scandium-doped wurtzite AlN (41.7% of cation sites) with dopants only in alternate basal planes (stress-free, Al28Sc20N48 cell) was studied in DFT (LDA), where its lattice parameter a equals 3.268 Å and its c-axis lattice parameter equals 5.023 Å.
wurtzite AlN with Sr on 8.33% of the cation sites and Sn on 8.33% of the cation sites (stress-free, one quasi-random Al40Sr4Sn4N48 cell) was studied in DFT (LDA) (remark: not checked against measurements), where its lattice parameter a equals 3.186 Å and its c-axis lattice parameter equals 5.096 Å.
Experiment gives B20Na3 (Cmmm) a = 5.701, b = 18.695, c = 4.151 Å (diffraction, on the paper's own axes). B20Na3 (Cmmm) (axes c < a < b) was studied in DFT (r2SCAN), where its lattice parameter a equals 5.676 Å, its length of lattice vector b equals 18.622 Å and its c-axis lattice parameter equals 4.127 Å.
rock salt Al0.67Sc0.33N with Gd on 2.08% of the cation sites (stress-free, one quasi-random Al31Sc16GdN48 cell) was studied in r²SCAN+rVV10 (remark: not checked against measurements), where its lattice parameter a equals 4.240 Å.
Within hybrid DFT (HSE06), the polar Pca2₁ phase of ZrO2 with 3.12 cat.% C (stress-free, one quasi-random Zr31CO64 cell) (remark: not checked against measurements) is found to have a lattice parameter a of 5.268 Å, a unit-cell dimension along the b axis of 5.065 Å and a c-axis lattice parameter of 5.085 Å.
a random hcp Ru0.833Mo0.167 alloy was studied in DFT (r2SCAN), where its lattice parameter a equals 2.725 Å, its lattice constant c equals 4.302 Å, its mean nearest-neighbour Mo-Mo distance equals 2.771 Å, its average Mo-Ru nearest-neighbor distance equals 2.696 Å and its mean nearest-neighbour Ru-Ru distance equals 2.692 Å.
Within DFT (LDA), TiO2 with a rutile-type crystal structure ((111) film strained 50% of the way to the lattice of RhO2, space group C2/m, the ideal rutile cell's axes a ≤ b) (remark: not checked against measurements; its symmetry isn't settled) is found to have a lattice parameter a of 4.520 Å, a length of lattice vector b of 4.520 Å, a c-axis lattice constant of 2.935 Å, a cell volume divided by the number of formula units of 29.98 Å3 and a maximum deviation of the cell angles from 90° of 0.8 deg.
Within DFT (PBEsol), wurtzite GaN with Zn on 16.7% of the cation sites and Ta on 8.33% of the cation sites (stress-free, one quasi-random Ga36Zn8Ta4N48 cell) (remark: not checked against measurements) is found to have a lattice parameter a of 3.218 Å and a c-axis lattice parameter of 5.212 Å.